Calculated properties

Within GGA-PBE, Ca2Ni3Si2 (Pmma) is found to have a volume of 17.4 Å³/atom.
Within SevenNet-l3i5 (machine-learned potential), AgCu2In (Pm) is found to have a volume of 16.0 Å³/atom.
Within GGA-PBE, SrSnHf2O6 (P4/mmm) is found to have a volume of 14.2 Å³/atom.
Within PET-OMAD-S (machine-learned potential), ordered Ga0.25In0.75N (P3m1) is found to have a volume of 14.5 Å³/atom.
Within rSCAN, LiMnAs (P4/nmm) (-0.5% biaxial strain in the (001) plane) is found to have a volume of 17.9 Å³/atom. Experiment gives unstrained LiMnAs (P4/nmm) a volume of 18.72 Å³/atom (diffraction).
Within PBE+U, Ba2CrTeO6 (R-3m) is found to have a volume of 15.1 Å³/atom.
ordered HgS0.5Se0.5 (P3m1) (+2% uniaxial strain along [0001]) was studied in r²SCAN, where its volume equals 28.1 Å³/atom.
K2TlScBr6 (Fm-3m) (at 8 GPa) was studied in GGA-PBEsol, where its volume equals 29.2 Å³/atom.
ordered Ge0.3Si0.7 (Imm2) (at 4 GPa) was studied in GGA-PBEsol, where its volume equals 19.9 Å³/atom.
ordered LaGa0.5Al0.5Se3 (C2/m) was studied in LDA, where its volume equals 23.4 Å³/atom.
CuCo5S8 (F-43m) was studied in PET-OMat-S (machine-learned potential), where its volume equals 14.8 Å³/atom.
Within r²SCAN, AlGaB4N6 (Pm) (-3% biaxial strain in the (001) plane) is found to have a volume of 7.1 Å³/atom.
NaSbTe2 (R-3m) was studied in GGA-PBEsol, where its volume equals 30.9 Å³/atom.
Within r²SCAN, ordered Sn1.5Si0.5C (P3m1) (at 0.5 GPa) is found to have a volume of 18.9 Å³/atom.
GeTiO3 (Pm-3m) was studied in MACE-MPA-0 (machine-learned potential), where its volume equals 11.8 Å³/atom.
HfGe4SiN8 (C2/m) (-2.25% uniaxial strain along [001]) was studied in GGA-PBEsol, where its volume equals 10.2 Å³/atom.